| Compound | Space group | System | Functional | Calculated band gap [eV] | experiment |
|---|---|---|---|---|---|
| ordered Sc0.25Ga0.75N | #221 | - | PBE | 0.00 | - |
| Ti4VCN4 | #71 | +1.6% biaxial strain in the (001) plane | revPBE | 0.00 | - |
| CrPS4 (chromium thiophosphate) | #12 | - | LDA | 0.37 | optical gap 1.4 eV (optical absorption edge) |
| ordered Li4Si0.5Ge0.5O4 | #38 | -1.6% uniaxial strain along [010] | GLLB-SC | 8.02 | - |
| ZnTe | F-43m | +2.25% biaxial strain in the (001) plane | HSE06@PBE | 1.97 | unstrained ZnTe (F-43m): band gap 2.26 eV |
| zinc-blende SiGe | F-43m | +5.4% shear strain between [110] and [001] | GW (G0W0@PBE) | 0.64 | Si0.5Ge0.5 (alloy, amorphous): optical gap 1.43 eV (film, hydrogenated a-Si,Ge:H, about 50 at.% Ge, magnetron sputtered, Tauc plot) |
| 3R-MoS2 | R3m | -1% biaxial strain in the (0001) plane | r2SCAN | 0.91 | - |
| ZrTaNb4N6 | #12 | +2% biaxial strain in the (100) plane, other dimensions held | PBEsol | 0.00 | - |
| InGa2N3 | #186 | -1% biaxial strain in the (0001) plane | HSE06@PBE | 1.50 | - |
| Ce2ZrO6 | #164 | - | PBEsol0 | 4.20 | - |
| HfZr4Ti3Si8 | Pm | +0.75% biaxial strain in the (001) plane | PBE | 0.00 | - |
| K2Zn6O7 | P42/mnm | -2.4% biaxial strain in the (001) plane, other dimensions held | HSE06@PBE | 2.68 | - |